Computed values

Crystal	Space group	System	Method	Remark	Result	observed
15R-ZnS	-	-	DFT-PBE	-	atomic volume 20.6 A^3/atom	volume 19.85 Å³/atom (15-layer polytype, diffraction)
lead titanium sulfide PbTiS$_{3}$	#38	-	DFT (LDA)	-	atomic volume 21.4 A^3/atom	-
intermetallic FeNi$_{2}$	#65	(100) plane strained biaxially by -1.5%	EAM (force field)	-	atomic volume 10.2 A^3/atom	-
wurtzite Si$_{0.5}$Ge$_{0.5}$	-	-	GW (G₀W₀@PBE)	-	theoretical E$_{g}$ 0.85 eV	Si0.5Ge0.5 (alloy, amorphous): optical gap 1.45 eV (film, hydrogenated a-Si,Ge:H, about 50 at.% Ge, glow discharge, Tauc plot)
rhombohedral Al4C3	R-3m	-1.5% biaxial strain in the (0001) plane	hybrid DFT (HSE06)	-	theoretical E$_{g}$^dir 2.921 eV	-
intermetallic Hf$_{5}$CuSn$_{3}$	#193	-	SCAN	doubtful: it includes the strain energy of another functional's geometry	formation energy per atom -0.46 eV per atom	-
In$_{2}$GeSiO$_{7}$	#8	(010) plane strained biaxially by -1%	HSE06@PBE	-	theoretical E$_{g}$^dir 4.368 eV	-
ordered AlP$_{0.25}$As$_{0.75}$	#25	(001) plane strained biaxially by +2.25%	DFT (r2SCAN)	-	lattice constant a 4.067 Å; lattice constant b 8.138 Å; lattice constant c 5.495 Å; ρ 3.320 g/cc; ⟨d$_{NN}$⟩ 2.435 Å; shortest center-to-vertex distance in the Al coordination polyhedron 2.398 Å	-
ordered Cs$_{0.5}$Rb$_{0.5}$I$_{4}$	#7	(001) plane strained biaxially by +2%	DFT-PBE	-	theoretical E$_{g}$^dir 1.806 eV	-
Cd$_{2}$Zn$_{2}$S$_{3}$Se	#160	-	r2SCAN+D3(BJ)	-	harmonic mean of the directional hole effective masses 0.435 mₑ	-
Ba2CaMoO6	Fm-3m	-	DFT-PBE	-	theoretical E$_{g}$^dir 2.158 eV	-
Sc$_{4}$N$_{3}$F$_{3}$	#5	-1% strain applied along the [100] axis	DFT-PBE	-	harmonic mean of the directional hole effective masses 2.732 mₑ	-
SnGeSi2O8	C2	-	SevenNet-l3i5+D3(BJ) (machine-learned potential)	-	atomic volume 14.7 A^3/atom	-
Cu$_{2}$PbGeS$_{4}$	#82	(001) plane strained biaxially by +2.4%	DFT (r2SCAN)	-	ε$_{zz}$ (z normal to the (001) plane) -3.438 %	-
Ga7PAs6	R3m	-3.6% biaxial strain in the (0001) plane	PBE+D3(BJ)	-	harmonic mean of the directional hole effective masses 0.107 mₑ	-
cadmium copper tin oxide CdCu$_{3}$Sn$_{2}$O$_{8}$	#44	-	MACE-MPA-0 (machine-learned potential)	-	VRH shear modulus G 32.56 GPa; Young's modulus (Voigt–Reuss–Hill average) 88.52 GPa	-
intermetallic TiNiAl$_{2}$	#225	under 4.5 GPa	DFT (r2SCAN)	doubtful	largest single-site spin moment (m$_{max}$) 1.234 Bohr magnetons	-
W4MoN5	P-6m2	+2% biaxial strain in the (0001) plane, other dimensions held	LAK	-	theoretical E$_{g}$ 0.00 eV	-
TeSnO$_{4}$	#65	-	DFT-PBEsol	-	conduction-band effective mass 0.43 mₑ	-
FeGeSi	#46	spins antiparallel between neighbouring (110) planes	DFT-PBE	doubtful	DOS within ~0.4 eV of E$_{F}$ 0.803 states/eV per atom	-
h-BN	#194	(0001) plane strained biaxially by -2.4%	GW (G₀W₀@PBE)	-	theoretical E$_{g}$ 5.42 eV	unstrained BN (hexagonal (α-BN), P63/mmc): band gap 6.0 eV (approximate)
cesium gold selenide CsAuSe	#63	-	PW91	-	theoretical E$_{g}$^dir 1.840 eV	-
scandium aluminum nitride Sc$_{2}$AlN$_{3}$	#164	+2.4% strain applied along the [0001] axis	SevenNet-0 (machine-learned potential)	-	atomic volume 10.6 A^3/atom	-
iron aluminum oxide FeAl$_{2}$O$_{4}$	#141	-	DFT (r2SCAN)	-	theoretical gap between occupied and unoccupied bands at the sampled k-points (may overestimate the band gap, reported as 0 below 0.1 eV) 0.64 eV	-
GeBr4	P21/c	at 1 GPa	rev-vdW-DF2	-	conduction-band effective mass 0.69 mₑ	-
titanium vanadium nitride Ti$_{3}$V$_{2}$N$_{5}$	#71	-1.5% strain applied along the [100] axis	WC	-	DOS within ~0.2 eV of E$_{F}$ 0.620 states/eV per atom	-
copper zinc aluminum antimonide CuZnAlSb$_{2}$	#47	-	PET-MAD-S 1.6 (machine-learned potential)	-	formation energy per atom 0.24 eV per atom	-
intermetallic CaMg$_{4}$Ta	#187	in the CaMg$_{4}$Hf lattice	revPBE	-	DOS within ~0.4 eV of E$_{F}$ 0.820 states/eV per atom	-
chalcopyrite LiInTe$_{2}$	-	-	DFT-PBEsol	-	theoretical E$_{g}$^dir 1.459 eV	band gap 1.5 eV (tetragonal, direct)
PtPdSi2	Pmn21	+2% uniaxial strain along [010]	revTPSS	-	DOS within ~0.2 eV of E$_{F}$ 0.243 states/eV per atom	-
Ga$_{3}$Al$_{3}$As$_{5}$P	#156	-	HSE03	-	theoretical E$_{g}$ 1.36 eV	-
Sb$_{4}$S$_{4}$BrI$_{3}$	#6	-0.5% strain applied along the [001] axis	PBE+D3(BJ)	doubtful	harmonic mean of the directional hole effective masses 1.244 mₑ	-